Na3OCl [Pm-3m] was studied in DFT (r2SCAN), where its volume per atom equals 17.8 Å^3/atom. In the lab, Na3OCl (Pm-3m) shows a volume of 18.18 Å³/atom (diffraction).

Within DFT (PBE), Al2PtLaSi [I4mm] is found to have a volume per atom of 19.7 Å^3/atom.

Within DFT (r2SCAN), InPt2Ce2 [P4/mbm] is found to have a heat of formation of -1.12 eV atom⁻¹.

Within a learned potential, which relaxed it where DFT didn't, GaZnTi6 [Fm-3m] is found to have a volume after relaxation with a machine-learning potential only of 16.26 Å^3/atom, a ML-potential formation energy at its own relaxed geometry of -0.198 eV atom⁻¹ and an energy relative to competing phases after MLIP-only relaxation of 25 meV atom⁻¹.